DFT results

compound	symmetry	case	experimental value	theory	remark	result
Ag$_2$NiGeS$_4$	I$\bar{4}$, no. 82	-	-	r2SCAN+rVV10	-	net magnetic moment μ 0.2 Bohr magnetons per atom
CrAu$_3$	Pm$\bar{3}$m, no. 221	-	-	SCAN	-	mean density of states in a window of roughly ±0.2 eV centred on E$_F$ 0.358 states/eV per atom; avg. Fermi velocity v$_F$ 5.913 10⁵ m/s; electron spin polarization in an energy window around E$_F$ -5.90 %; largest local spin magnetic moment μ$_{spin}$ 3.989 Bohr magnetons
CsCl-type PdLi	Pm-3m	-	a = 2.986 Å (diffraction)	r2SCAN meta-GGA	-	cell length a 2.960 Å; density 7.259 g/cm³; average nearest-neighbor distance 2.563 Å
Mg$_3$Nb$_2$O$_8$	C2/m, no. 12	ε_[001] = -4.5%, uniaxial	-	r2SCAN meta-GGA	without LO-TO splitting	ω$_{max}$(Γ) 859 cm-1